[PET-MAD-S 1.6 (machine-learned potential)] RbCa2O6At [R-3, no. 148]: C44 = 26.25 GPa, Poisson's ratio from the Hill-averaged bulk and shear moduli = 0.293, aggregate compressional wave velocity V_P = 4.535 km/s, aggregate shear-wave velocity V_S = 2.455 km/s, θ_D from elastic constants = 317.2 K
[MACE-MPA-0 (machine-learned potential)] Ir2InCd [P4/mmm, no. 123]: C44 = 102.5 GPa, Poisson's ratio from the Hill-averaged bulk and shear moduli = 0.356, aggregate compressional wave velocity V_P = 3.996 km/s, aggregate shear-wave velocity V_S = 1.889 km/s, θ_D from elastic constants = 246.2 K
[SevenNet-0 (machine-learned potential)] Ta4FeCo [I422]: C44 = 44.77 GPa, Poisson's ratio from the Hill-averaged bulk and shear moduli = 0.408, aggregate compressional wave velocity V_P = 4.395 km/s, aggregate shear-wave velocity V_S = 1.729 km/s, θ_D from elastic constants = 233.6 K
[DFT (PBEsol)] tetragonal PbTiO3 [P4mm]: C44 = 56.51 GPa, aggregate shear-wave velocity V_S = 2.422 km/s, θ_D from elastic constants = 344.5 K [expt.: C44 = 69 GPa (tetragonal), Debye temperature = 337 K (polycrystal, calorimetric, specific heat)]